Simulation summary

According to hybrid DFT (HSE06), a (100)-oriented surface of tetragonal Ge<sub>2</sub>MgRu<sub>2</sub> (I4/mmm) (8.4 Å film) has a work function of 4.57 eV.

According to r²SCAN+rVV10, tetragonal FePTa<sub>4</sub> (P4/mcc) has a density of states within about 0.4 eV of the Fermi level of 0.746 states/eV per atom.

At the HISS level, a neutral Ta-on-Mo antisite in VMo2TaS8 (Imm2) (24-atom cell) shows a net spin moment of the cell of 4.793 μB and a largest spin moment on one atom of 1.607 μB.

At the TM level, the Pt<sub>Al</sub> defect in B2 AlPd (Pm-3m) (1 in 16) shows a density of states within about 0.4 eV of the Fermi level of 0.306 states/eV per atom.

According to DFT (r2SCAN), a (100)-oriented surface of rutile-type IrO<sub>2</sub> (11.2 Å film) (remark: doubtful: the cells may differ in a second way, such as a distortion that only some of them made, so their differences needn't come from the stated change) has a density of states within about 0.2 eV of the Fermi level of 0.781 states/eV per atom.

At the DFT (PBEsol) level, a neutral Pu-on-Pt antisite in PuPt (Cmcm) (24-atom cell) shows a density of states within about 0.4 eV of the Fermi level of 3.259 states/eV per atom, a spin polarisation near the Fermi level of 82.48 %, a net spin moment of the cell of 71.35 μB and a largest spin moment on one atom of 5.212 μB.

At the DFT (r2SCAN) level, the V<sub>Au</sub><sup>0</sup> defect in tetragonal Au<sub>2</sub>Nb<sub>5</sub> (I4/mmm) (35-atom cell) shows a density of states within about 0.4 eV of the Fermi level of 0.890 states/eV per atom.

According to PET-MAD-S 1.6+D3(BJ) (machine-learned potential), orthorhombic ordered SrAg<sub>2</sub>Te<sub>0.5</sub>S<sub>1.5</sub> (Amm2) has a highest zone-centre vibration of the computed cell of 277.0 cm⁻¹.

At the r²SCAN+SOC level, the Au<sub>Pd</sub> defect (next to 7 Al, 1 Hf and 6 Pd) in trigonal Al<sub>2</sub>HfPd<sub>3</sub> (P-3m1) (1 in 18) shows a density of states within about 0.4 eV of the Fermi level of 0.429 states/eV per atom.

According to r²SCAN+SOC, the H<sub>i</sub><sup>0</sup> defect in tetragonal BiPd<sub>4</sub>Pt<sub>4</sub> (I4/mmm) (27-atom cell) has a density of states within about 0.4 eV of the Fermi level of 0.841 states/eV per atom.

According to DFT (LDA), a (101)-oriented surface of tetragonal CuGe<sub>2</sub>Hf (P4/nmm) (10.4 Å film) has a density of states within about 0.2 eV of the Fermi level of 0.528 states/eV per atom.

According to hybrid DFT (HSE06), the (010) surface of MnSbS2Cl (Pnma) (7.5 Å film) (remark: not the ground state) has an electron affinity of 3.64 eV.

According to hybrid DFT (HSE06), a (101)-oriented surface of β-MoNi<sub>4</sub> (11.9 Å film) has a work function of 4.66 eV.

According to DFT (PBEsol), the Te<sub>Ag</sub> defect in delafossite AgAlO<sub>2</sub> (R-3m) (25% Te) has a reflectance at 589 nm of 24.48 %, a refractive index at 589 nm of 2.938, an extinction coefficient at 589 nm of 0.229, a refractive index at 193 nm of 1.492 and an extinction coefficient at 193 nm of 1.062.

According to hybrid DFT (HSE06), tetragonal Pt<sub>4</sub>RhV<sub>5</sub> (P4/mmm) has a density of states within about 0.4 eV of the Fermi level of 0.544 states/eV per atom.

According to DFT (LDA), a (100)-oriented surface of orthorhombic ordered In<sub>0.8</sub>Al<sub>0.2</sub>P<sub>0.8</sub>Sb<sub>0.2</sub> (Imm2) (8.4 Å film) has an electron affinity of 4.16 eV.

According to DFT (PBEsol), orthorhombic CuMg<sub>4</sub>Se<sub>5</sub> (Immm) has an energy of formation of -0.97 eV per atom.

According to DFT (LDA), a (100)-oriented surface of orthorhombic FeRuSi (Cmcm) (5.7 Å film) has a computed band gap of 0.00 eV.

According to MACE-MPA-0 (machine-learned potential), tetragonal MoNb<sub>2</sub> (I4/mmm) has a lowest optical phonon at the zone centre (negative if imaginary) of 178.9 cm⁻¹.

At the SevenNet-0 (machine-learned potential) level, the As<sub>Pd</sub> defect in A15 PdV<sub>3</sub> (1 in 8) shows a substitution energy of -1.23 eV.

According to DFT (r2SCAN), the v<sub>Si</sub><sup>0</sup> defect in orthorhombic GeSi<sub>2</sub>Ti<sub>2</sub>V (Cmmm) (36-atom cell, from the pure elements) has a defect formation energy of 1.94 eV.

At the DFT (PBEsol) level, a (001)-oriented surface of orthorhombic Au<sub>3</sub>CuGa<sub>2</sub> (Pmmn) (10.8 Å film) shows a work function of 4.56 eV.

According to hybrid DFT (HSE06), a (11-20)-oriented surface of rhombohedral Au<sub>2</sub>Pd (R-3m) (5.7 Å film) has a computed band gap of 0.00 eV.

At the DFT (r2SCAN) level, the F<sub>i</sub><sup>0</sup> defect in monoclinic ordered In<sub>0.6</sub>Ga<sub>0.4</sub>As<sub>0.8</sub>Sb<sub>0.2</sub> (Cm) (30-atom cell) shows a largest shift of a host atom of 0.080 Å.

According to r²SCAN+D3(BJ), the Br<sub>S</sub> defect (site 2 of 4) in hexagonal MoNb<sub>2</sub>S<sub>8</sub>V (P-6m2) (1 in 24) has a density of states within about 0.4 eV of the Fermi level of 0.397 states/eV per atom, a spin polarisation near the Fermi level of -26.53 %, a net spin moment of the cell of 6.883 μB and a largest spin moment on one atom of 1.013 μB.

According to DFT (PBEsol), the Se<sub>O</sub> defect in gahnite (Al<sub>2</sub>O<sub>4</sub>Zn) (1 in 16) has a substitution energy of 6.16 eV.

At the HISS+SOC level, the (110) surface of post-perovskite MgGeO3 (Cmcm) (8.1 Å film) shows a computed smallest direct gap of 4.719 eV. Experimentally, bulk MgGeO3 (Pbca) has an optical gap of 5.68 eV (polycrystal, 295 K, diffuse reflectance).

According to DFT (LDA), orthorhombic GeLa<sub>4</sub>P<sub>2</sub> (Cmcm) has a density of states within about 0.4 eV of the Fermi level of 0.679 states/eV per atom.

At the BEEF-vdW level, the V<sub>Ti</sub><sup>0</sup> defect (site 3 of 3) in orthorhombic AlPd<sub>4</sub>Ti<sub>3</sub> (Pmma) (32-atom cell) shows a density of states within about 0.4 eV of the Fermi level of 0.971 states/eV per atom, a spin polarisation near the Fermi level of 10.52 %, a net spin moment of the cell of 5.578 μB and a largest spin moment on one atom of 0.587 μB.

At the DFT (PBEsol) level, the V<sub>Te</sub><sup>0</sup> defect in rhombohedral Cu<sub>3</sub>NbSe<sub>3</sub>Te (R3m) (32-atom cell) shows a computed widest gap near the Fermi level of 0.990 eV and a computed gap between filled and empty levels of 0.990 eV.

At the hybrid DFT (HSE06) level, a (100)-oriented surface of monoclinic As<sub>3</sub>TaW (C2/m) (5.5 Å film) (remark: doubtful: it includes the strain energy of another functional's geometry) shows a surface energy of 0.71 J/m².

At the hybrid DFT (HSE06) level, triclinic Cu<sub>2</sub>Mg<sub>2</sub>Sc (P-1) shows a computed band gap of 0.00 eV.